formula & symmetry & experiment & theory & compression modulus [GPa] \\
\hline
LiCaAlF$_{6}$ (LiCAF) & - & - & r2SCAN+rVV10 & 78 \\
Bi2(SO4)3 & C2/c & - & r2SCAN+rVV10 & 51 \\
BaCaPb2Sn2 & R-3m & - & r²SCAN & 36 \\
rhombohedral CrRu$_{4}$Ga$_{2}$Al & R$\bar{3}$m & - & r²SCAN & 220 \\
triclinic Na$_{3}$La$_{9}$Gd$_{4}$Ru$_{4}$I$_{20}$ & P1 & - & r²SCAN & 16 \\
orthorhombic Cs$_{2}$SiSb$_{2}$ & Ibam & - & r²SCAN & 15 \\
Ti3VMn2C & F-43m & - & r²SCAN & 118 \\
rhombohedral Cd$_{33}$Br$_{64}$ & R$\bar{3}$ & - & r2SCAN+rVV10 & 47 \\
tetragonal MgFeAs & P4/nmm & - & r²SCAN & 93 \\
tetragonal Li$_{4}$CoFeS$_{4}$ & P$\bar{4}$2m & - & r²SCAN & 56 \\
monoclinic ZnFeO(PO$_{4}$) & C2/c & - & r2SCAN+U & 162 \\
triclinic La$_{5}$Cu$_{4}$GaAl$_{15}$ & P1 & - & r²SCAN & 84 \\
cubic Ti$_{3}$V$_{10}$O$_{16}$ & Pm$\bar{3}$n & - & r2SCAN+U & 178 \\
CoPd5Te4 & I222 & - & r²SCAN & 102 \\
monoclinic MgTi$_{2}$V$_{2}$N$_{5}$ & C2/m & - & r²SCAN & 254 \\
LiLaGe & P63mc & - & r²SCAN & 55 \\
LiTiO2 & Imma & - & r²SCAN & 175 \\
hexagonal TaWMn$_{3}$Ge & P6$_{3}$mc & - & r²SCAN & 210 \\
monoclinic Cu$_{2}$GeS$_{3}$ & Cc & - & r²SCAN & 82 \\
hexagonal TiFeBe$_{4}$ & P$\bar{6}$m2 & - & r²SCAN & 127 \\
cubic ZrTi$_{3}$N$_{4}$ & Pm$\bar{3}$m & - & r²SCAN & 282 \\
CrTeI & I41md & - & r2SCAN+rVV10 & 32 \\
HoVO4 & P21/c & HoVO4 (I41/amd): bulk modulus = 143 GPa (powder, high-pressure X-ray diffraction in argon) & r²SCAN & 123 \\
hexagonal CaCuSb & P6$_{3}$/mmc & - & r²SCAN & 58 \\
monoclinic CsCuFe$_{2}$Se$_{3}$S & Pc & - & r²SCAN & 21 \\
monoclinic Li$_{2}$FeO$_{3}$ & C2/m & - & r2SCAN+U & 108 \\
monoclinic MgSc$_{2}$S$_{4}$ & C2/m & - & r²SCAN & 78 \\
triclinic Zr$_{6}$NS$_{8}$O$_{33}$F$_{9}$ & P1 & - & r²SCAN & 15 \\
cubic Mn$_{4}$Co$_{8}$Ge$_{3}$P & Pm$\bar{3}$m & - & r²SCAN & 218 \\
Co3NiAlSi3 & P1 & - & r²SCAN & 223 \\
orthorhombic MnCo$_{2}$Sn$_{3}$ & Cmmm & - & r²SCAN & 98 \\
monoclinic Ni$_{3}$GaAl & C2/m & - & r²SCAN & 186 \\